Calculated properties

formula & space group & case & theory & remark & result & measured \\
\hline
MoHfN$_{2}$ & P-6m2 & - & PET-OMat-S (machine-learned potential) & - & volume 11.1 Å³/atom & - \\
Cu3CS & Amm2 & - & DFT-PBE & - & volume 12.4 Å³/atom & - \\
CSi$_{5}$ & P3m1 & - & PET-OMat-S (machine-learned potential) & - & volume 16.8 Å³/atom & - \\
ZrSnBa$_{2}$O$_{6}$ & P4/mmm & - & SevenNet-0 (machine-learned potential) & - & shear modulus (Hill average) 85.18 GPa; Young's modulus (Hill average) 213.7 GPa; Poisson's ratio (Hill average) 0.255; longitudinal speed of sound in a polycrystal 6.356 km/s; transverse speed of sound in a polycrystal 3.647 km/s; elastic Debye temperature 488.4 K & - \\
MoNi$_{6}$Sr$_{4}$O$_{16}$ & Fmm2 & - & DFT-r2SCAN & - & net moment 0.00 μB/atom & - \\
Heusler InCu$_{2}$Lu & - & - & PET-OMAD-S (machine-learned potential) & - & volume 16.9 Å³/atom & volume = 17.24 Å³/atom (diffraction) \\
Ni$_{2}$CoMn & Pmmm & - & rev-vdW-DF2 & - & net moment 0.00 μB/atom & - \\
ordered Hf$_{0.25}$Ti$_{0.75}$N & R-3m & - & DFT-PBEsol & - & energy of formation -1.94 eV/atom & - \\
Al$_{4}$Ga$_{3}$P$_{7}$ & R3m & ordered, space group R3m, 14% unlike pairs & DFT-r2SCAN & - & energy relative to the R3m order with 43% unlike pairs -1.559 meV/atom & - \\
PrNa$_{2}$Te$_{2}$F & Cmmm & lattice parameters set to Na$_{2}$ScTe$_{2}$F values & DFT-PBE & - & density of states within about 0.2 eV of the Fermi level 0.981 states/eV per atom; spin polarisation near the Fermi level 100 %; largest spin moment on one atom 1.915 μB & - \\
Zr3SiO8 & P2/m & - & optB86b-vdW & - & mean electron mass 0.72 m_e & - \\
Ga$_{3}$InTeSe$_{3}$ & P3m1 & - & PBE+D3(BJ) & - & mean electron mass 0.08 m_e & - \\
Sc$_{5}$Y$_{2}$N$_{7}$ & Immm & - & DFT-PBEsol & - & lattice constant a 3.238 Å; lattice constant b 4.606 Å; lattice constant c 22.73 Å; density 4.904 g/cm³; mean distance to the nearest neighbour 2.254 Å; shortest distance from Sc to its first shell of neighbours 2.218 Å & - \\
ZnCdSSe & P-6m2 & - & rev-vdW-DF2 & - & volume 26.4 Å³/atom & - \\
ilmenite magnesium titanium trioxide & - & - & DFT (LDA) & - & static permittivity 17.7 & static permittivity = 16 \\
CSi2O6 & C222 & - & DFT-PBE & - & calculated smallest direct gap 6.902 eV & - \\
titanium aluminium carbide 312 (Ti$_{3}$AlC$_{2}$) & P6$_{3}$/mmc & - & DFT-r2SCAN & - & lattice constant a 3.072 Å; lattice constant c 18.64 Å; density 4.243 g/cm³; mean distance to the nearest neighbour 2.232 Å; shortest distance from Al to its first shell of neighbours 2.894 Å; longest distance from Al to its first shell of neighbours 3.072 Å & a = 3.07 Å (powder, X-ray diffraction), density = 4.25 g/cm³ (hexagonal MAX phase, theoretical density) \\
Cu2PbO2 & C2/c & - & WC & - & calculated smallest direct gap 0.726 eV & band gap = 1.7 eV (powder, optical measurement) \\
TiIrO4 & Cmmm & -1% uniaxial strain along [001] & MACE-MPA-0 (machine-learned potential) & without LO-TO splitting & top optical phonon 662 cm-1 & - \\
ZnHgSTe & P3m1 & - & Stillinger-Weber (force field) & - & elastic constant C44 20.52 GPa; Poisson's ratio (Hill average) 0.366; longitudinal speed of sound in a polycrystal 3.918 km/s; transverse speed of sound in a polycrystal 1.800 km/s; elastic Debye temperature 203.8 K & - \\
Zr$_{2}$PO & R-3m & under 7.5 GPa pressure & DFT-PBEsol & - & volume 14.2 Å³/atom & - \\
LaAlO3 & Imma & - & MACE-MPA-0+D3(BJ) (machine-learned potential) & - & volume 10.9 Å³/atom & LaAlO3 (Pm-3m): volume = 11.08 Å³/atom (diffraction) \\
RuCuAl & F-43m & - & vdW-DF2 & - & lowest optical phonon at the zone centre (negative if imaginary) 180.9 cm⁻¹ & - \\
VTaN$_{2}$ & Imm2 & -3% [010] uniaxial strain & DFT-PBE & - & energy relative to the unstrained cell 23.19 meV/atom; uniaxial stress, positive in tension -25.14 GPa & - \\
Ni$_{6}$FeMn & P4/mmm & -3% equibiaxial strain in (001) & DFT-PBEsol & - & net moment 1.17 μB/atom & - \\
ordered Ge$_{0.5}$Si$_{0.5}$O$_{2}$ & F-43m & lattice parameters set to SnSiO$_{4}$ values & DFT-PBE & - & mean electron mass 0.34 m_e & - \\
IrNi7Si8 & Cm & at 2 GPa & DFT-PBEsol & - & lattice constant a 10.33 Å; lattice constant b 6.644 Å; lattice constant c 5.632 Å; density 7.109 g/cm³; mean distance to the nearest neighbour 2.280 Å; shortest distance from Si to its first shell of neighbours 2.240 Å & - \\
c-boron monoarsenide & - & - & PET-OMat-S+D3(BJ) (machine-learned potential) & - & volume 13.6 Å³/atom & volume = 13.63 Å³/atom (diffraction) \\
half-Heusler yttrium platinum antimonide & - & - & DFT-HSE06 & - & calculated smallest direct gap 0.660 eV & band gap = 0.16 eV (high-temperature resistivity) \\
SrZn2Ge2 & I4/mmm & - & DFT-r2SCAN & - & volume 20.3 Å³/atom & - \\
Ga3AlN4 & P-43m & +0.8% biaxial strain in the (001) plane & DFT-PBEsol & - & volume 11.2 Å³/atom & - \\
InAl$_{2}$Ga$_{3}$N$_{3}$P$_{3}$ & P31m & - & DFT-PBE & - & lowest optical phonon at the zone centre (negative if imaginary) 87.45 cm⁻¹ & - \\